DFT results

With r²SCAN+D4, we obtain for NaCrSi2O6 (space group C2/c) a lattice constant a of 9.558 Å, a lattice parameter b of 8.682 Å, a c lattice constant of 5.263 Å and a beta of 107.61 deg. As measured, it has a = 9.579, b = 8.722, c = 5.267 Å (single crystal, 297 K, single-crystal X-ray diffraction, on the paper's own axes).
With rVV10, we obtain for Ba6BiB3S12 (space group P2_1/c, No. 14) a lattice constant a of 12.983 Å, a lattice parameter b of 21.255 Å, a c lattice constant of 8.435 Å and a beta of 101.63 deg.
With PBE0, we obtain for Cs2AgBiBr6 double perovskite a lattice constant a of 11.409 Å. In experiments on it, a = 11.278 Å (cubic double perovskite, 300 K, neutron powder diffraction).
With B3LYP, we obtain for ErBiW2O9 (space group Pnma) a lattice constant a of 32.319 Å, a lattice parameter b of 5.696 Å and a c lattice constant of 3.967 Å. In the lab, it shows a = 32.112, b = 5.64, c = 3.958 Å (293 K, diffraction, on the paper's own axes).
Calculations on RhGa3 (space group P4_2/mnm, No. 136) with HSEsol yield a lattice constant a of 6.427 Å and a c lattice constant of 6.509 Å. In the lab, it shows a = 6.481, c = 6.527 Å (powder XRD).
With B3LYP, we obtain for YTe3 (space group Cmcm, No. 63) (remark: it relaxed far from the starting structure) a lattice constant a of 4.420 Å, a lattice parameter b of 33.730 Å and a c lattice constant of 4.389 Å.
Calculations on CaMg2Bi2 (space group P-3m1, No. 164) with revPBE+D3 yield a lattice constant a of 4.688 Å and a c lattice constant of 7.525 Å. As measured, it has a = 4.73, c = 7.68 Å (Al2CaSi2 type, X-ray diffraction).
Calculations on Li3Al2 (space group R-3m, No. 166) with revPBE+D3 yield a lattice constant a of 4.312 Å and a c lattice constant of 13.521 Å. In experiments on it, a = 4.508, c = 14.259 Å.